Simulation summary

defect chalcopyrite In2ZnSe4
functional: r²SCAN+rVV10
cell volume per atom: 26.8 Å^3/atom
measured: volume 26.60 Å³/atom (diffraction)

Ti2SrO5 [#63], K_Sr
functional: the study of a defect in HSE06 (with r²SCAN's lattice and size correction)
HSE06 donor ionization energy: 2.71 eV
E_A − E_VBM of the defect (HSE06): 1.25 eV
HSE06 energy separation between the deepest defect level and the nearest band edge: 1.25 eV

Ti2GdNaO6 [#31], Va_Ti^0, Ti-rich
functional: r²SCAN+U
defect formation energy: 13.66 eV

HfAg2Rb2Se4 [#21]
functional: an optimally tuned hybrid (PBE-based, with a spin-orbit correction)
calculated smallest vertical gap minus fundamental gap at the optimally tuned hybrid level: 0.49 eV

AlNaSi2O6 jadeite
functional: r²SCAN+rVV10
crystallographic density D_x: 3.37 g/cm^3
decomposition energy (negative if stable): -31 meV per atom
atomisation energy per atom: 6.20 eV per atom
measured: density 3.34 g/cm³ (jadeite)

MgN2O6 [#205]
functional: HSE06 hybrid DFT
formation energy: -0.87 eV per atom
measured: formation enthalpy -790.7 kJ/mol (298 K)

PtRb2As2 [#63]
functional: HSE06 with spin-orbit coupling
difference between the direct and fundamental band gaps (HSE06+SOC): 0.02 eV
HSE06 energy gap without minus with spin-orbit interaction: 0.03 eV

Ga2Zr2Mg [#127], (111) face
functional: r2SCAN meta-GGA
vacuum work function: 4.10 eV

rock-salt ScSb [Fm-3m]
functional: DFT (PBEsol)
formation energy: -0.99 eV per atom
measured: formation enthalpy -224 kJ/mol (298 K, direct synthesis calorimetry)

InErF6 [#225]
functional: r²SCAN+rVV10
cell volume per atom: 18.6 Å^3/atom

MnGe [#198]
functional: r2SCAN meta-GGA
G: 57 GPa
Young's modulus: 138 GPa

Ge2Te2S [#43]
functional: r²SCAN+rVV10
formation energy: -0.14 eV per atom

MnPd5 [Cmmm]
functional: r2SCAN meta-GGA
remark: the magnetic order is undecided
total magnetic moment per atom: 0.92 μ_B/atom

Ru2GdSi2 [#139]
functional: r2SCAN meta-GGA
G: 87 GPa
Young's modulus: 220 GPa

LiScO2 [R-3m]
functional: r2SCAN meta-GGA
G: 71 GPa
Young's modulus: 177 GPa

Hf2CrO6 [#2]
functional: r²SCAN+U
maximum local magnetic moment: 1.87 Bohr magnetons
μ_0M_s: 0.24 T
energetic preference for ferromagnetism over the lowest-lying alternative ordering: 1 meV per magnetic atom